DFT-PBEsol gives Y4OTe5 (space group C2/m) a mass per unit volume of 4.758 g/cm³, an average nearest-neighbor distance of 2.627 angstrom, an a of 16.61 angstrom, a b-axis lattice constant of 4.281 angstrom, a c-axis lattice parameter of 10.35 angstrom and a conventional unit cell angle β of 106.7 degrees.
PET-OMat-S (machine-learned potential) predicts that Ru3Ni3GeSi5 (space group P4mm, No. 99) has a bulk modulus B of 184 GPa.
DFT (LDA) predicts that B2S3 (space group P3121) has a bulk modulus B of 37 GPa.
DFT-PBEsol predicts that Sc2Au2Zn3 (space group C2/m) (-1.2% biaxial strain in the (100) plane) has a DOS within ~0.2 eV of E_F of 0.543 states/eV per atom, an energy difference ΔE with respect to the unstrained lattice of 2.443 meV per atom and a direction-averaged in-plane stress σ_ip (positive for tension) of -1.795 GPa.
DFT-r2SCAN predicts that Zr4NiGe (space group P4/mcc, No. 124) (pressurized to 6 GPa) has a reflectance R at λ = 589 nm of 57.91 %, a real part of the complex refractive index at 589 nm of 2.977, an extinction coefficient at 589 nm of 3.532, a real part of the complex refractive index at 193 nm of 1.658 and an extinction coefficient at 193 nm of 2.443.
DFT-PBEsol predicts that AgCu4CoSn2 (space group Pmm2, No. 25) ((010) plane strained biaxially by -2%) (remark: doubtful) has a total magnetic moment per atom of 0.1 μ_B/atom.
HISS+SOC predicts that CsCl-type BaO (space group Pm-3m, No. 221) has a calculated E_g (direct) of 3.754 eV and a hole conductivity effective mass (directional harmonic mean) of 0.860 m0. In experiments on BaO (NaCl type, Fm-3m), the smallest direct gap is 3.98 eV (single crystal, 2 K, direct gap at X point).
DFT-PBEsol gives Pt2PdNi3 (space group P2/m, No. 10) a calculated band gap of 0.0 eV.
HSE12s gives Sn3Cl2Br4 (space group P-3m1, No. 164) a calculated E_g (direct) of 2.929 eV and a 50th-percentile optical transition energy of 5.988 eV.
DFT (LDA) gives Pt2Si3 (space group P-3m1, No. 164) (lattice fixed to that of Pt2Al3) a DOS within ~0.2 eV of E_F of 0.453 states/eV per atom.
DFT-r2SCAN gives BaCd2P2 (space group P-3m1, No. 164) ((11-20) plane strained biaxially by +3%) an a of 4.509 angstrom, a c-axis lattice parameter of 7.829 angstrom, a mass per unit volume of 5.232 g/cm³, an average nearest-neighbor distance of 2.802 angstrom, a shortest Cd–neighbor distance in the first coordination shell of 2.675 angstrom and a distance from cadmium to the furthest atom in its first coordination sphere of 2.816 angstrom. As measured, unstrained BaCd2P2 (P-3m1) has a = 4.402 Å (powder, Guinier X-ray diffraction).
PET-OMAD-S (machine-learned potential) gives Sr2Ir (space group C2/m, No. 12) an E_form of -0.1 eV/atom.
DFT-r2SCAN gives Ga5N2P2As (space group Imm2, No. 44) (-2% uniaxial strain parallel to [010]) an a of 3.654 angstrom, a b-axis lattice constant of 3.580 angstrom, a c-axis lattice parameter of 25.22 angstrom, a mass per unit volume of 5.170 g/cm³, an average nearest-neighbor distance of 2.177 angstrom and a shortest P–neighbor distance in the first coordination shell of 2.296 angstrom.
SOGGA11 gives CdIn2SnAs3P (space group P1, No. 1) (remark: doubtful: it includes the strain energy of another functional's geometry) an E − E(Cm order, 67% unlike pairs) of 8.670 meV per atom.
r2SCAN+D3(BJ) predicts that TiSn2Pt2Se10 (space group C2/m, No. 12) (remark: doubtful: the gap is so narrow that the bands may be crossed or inverted) has a calculated E_g (direct) of 0.365 eV.
optPBE-vdW predicts that PtCu3Al (space group Imm2) has a volume per atom of 13 Å^3/atom.
DFT-r2SCAN predicts that AsSe (space group P63/mmc, No. 194) (pressurized to 4.5 GPa) (remark: doubtful: it includes the strain energy of another functional's geometry) has a H − H(Cmc21) of 299.6 meV per atom.
DFT-r2SCAN gives Fe4Ni3Mn (space group Pmmm, No. 47) (remark: doubtful) a bulk modulus B of 164 GPa.
DFT-PBEsol gives TiAgGe2 (space group P4/nmm) a C33 of 172.2 GPa, a C44 of 65.17 GPa, a ν_VRH of 0.286, a longitudinal wave speed c_L in a polycrystal of 5.098 km/s, a transverse elastic wave velocity in the polycrystal of 2.793 km/s and a θ_D^el of 366.9 K.
PET-OMat-S+D3(BJ) (machine-learned potential) gives CdZn3Se2Te2 (space group Pmm2) a volume per atom of 27 Å^3/atom.
PET-OMAD-S (machine-learned potential) predicts that In3N2Sb (space group P31m) (+1% uniaxial strain along [0001]) has a volume per atom of 21 Å^3/atom.
DFT-PBEsol gives CrRh5 (space group P4/mmm, No. 123) (-2.4% uniaxial strain parallel to [100]) a volume per atom of 13 Å^3/atom.
mBJ gives Sn3SiS4Se4 (space group P2/m, No. 10) a hole conductivity effective mass (directional harmonic mean) of 0.554 m0.
MACE-MPA-0 (machine-learned potential) gives TiRu6Si5 (space group Cmmm, No. 65) (-1% uniaxial strain parallel to [010]) a volume per atom of 13 Å^3/atom.
PET-OMAD-S (machine-learned potential) gives Zn5Te2SSe2 (space group P1, No. 1) (ordered P1 structure with 67% unlike-atom pairs) a volume per atom of 24 Å^3/atom.
DFT-PBEsol predicts that PbGe2Si5 (space group Pmm2) (+2.4% uniaxial strain along [001], other dimensions held) has a calculated band gap of 0.0 eV.
GW (G0W0 from PBE) gives BiOF (space group R-3m, No. 166) a calculated band gap of 3.7 eV. In experiments on BiOF (P4/nmm), the band gap is 3.93 eV (powder, diffuse reflectance).
DFT-r2SCAN gives Hf3Rh4Ni (space group P4/mmm) a mass per unit volume of 13.17 g/cm³, an average nearest-neighbor distance of 2.736 angstrom, an a of 4.391 angstrom, a c-axis lattice parameter of 6.577 angstrom and an average Hf-site bond length (14 nearest neighbors) of 2.922 angstrom.
DFT-PBEsol predicts that LiGe2 (space group R-3m, No. 166) has a DOS within ~0.2 eV of E_F of 0.340 states/eV per atom, an average electron speed at the Fermi level of 7.543 10⁵ m/s, a G_VRH of 26.28 GPa, a modulus of elasticity (Hill average) of 62.78 GPa, a C11 of 92.21 GPa and a C12 of 30.57 GPa.
DFT-PBEsol gives Rh7Zn (space group Fm-3m) a ν_VRH of 0.275, a longitudinal wave speed c_L in a polycrystal of 6.173 km/s, a transverse elastic wave velocity in the polycrystal of 3.441 km/s and a θ_D^el of 479.6 K.
DFT (LDA) predicts that Pb2ZrO2Se2 (space group I4/mmm, No. 139) has a C13 of 40.12 GPa, a C33 of 133.2 GPa, a C44 of 28.43 GPa, a ν_VRH of 0.282, a longitudinal wave speed c_L in a polycrystal of 4.427 km/s and a transverse elastic wave velocity in the polycrystal of 2.438 km/s.
DFT-PBEsol predicts that IrCoNi4Al6 (space group I4mm) has a C33 of 245.7 GPa, a C44 of 133.1 GPa, a ν_VRH of 0.309, a longitudinal wave speed c_L in a polycrystal of 6.284 km/s, a transverse elastic wave velocity in the polycrystal of 3.304 km/s and a θ_D^el of 480.6 K.